Calculated properties

compound, symmetry, system, method, result, measured
MgY4ScRh2, R-3m, -, PBEsol, electronic density of states near the Fermi level (within about 0.2 eV) 0.908 states/eV per atom, -
Ag6S2HCl, C2, -, HSE06@PBE, computed band-gap energy 1.86 eV, -
magnesium indium selenide (MgIn2Se4), R-3m, -, LDA, relative total energy (I-42d phase taken as zero) -40.35 meV/atom, -
CaGe2O5, P-1, -, PET-OMAD-S+D3(BJ) (machine-learned potential), atomic volume 11.1 Å³/atom, volume = 11.35 Å³/atom (diffraction)
Sr2ScNbO6, P4/mmm, -, PBE, atomic volume 13.7 Å³/atom, -
Re2MoO9, Cmmm, -, PBE, formation energy -1.67 eV per atom, -
Mg2SnBr6, -, "nanosheet, +1.6% biaxial strain in its plane", PBEsol, ⟨dNN⟩ 2.714 Å; thickness excluding van der Waals radii 3.196 Å; shortest center-to-vertex distance in the Sn coordination polyhedron 2.962 Å; longest Sn bond length in the first coordination shell 2.986 Å, -
Sn2CGe, P-4m2, at 6 GPa, rev-vdW-DF2, DOS at the Fermi level 0.132 states/eV per atom, -